Simulation summary

rock-salt YN (Fm-3m), -1.5% uniaxial strain along [001] | HSE | calculated band gap 0.99 eV [experiment: unstrained YN (Fm-3m): band gap = 1.5 eV]
triclinic SbAsO₂F₂ (P1) | rev-vdW-DF2 (remark: doubtful: it includes the strain energy of another functional's geometry) | formation energy referenced to the P21 phases of AsOF and SbOF 0.468 meV per atom
trigonal TiP₂O₆F₂ (P-3m1), -1.5% biaxial strain in the (0001) plane | HSE06+D3 (remark: without LO-TO splitting) | ω_max(Γ) 1215 cm-1
3C-carborundum, +3% biaxial strain in the (111) plane | r²SCAN | cell volume per atom 10.9 A^3/atom [experiment: unstrained SiC (F-43m): volume = 10.35 Å³/atom (diffraction)]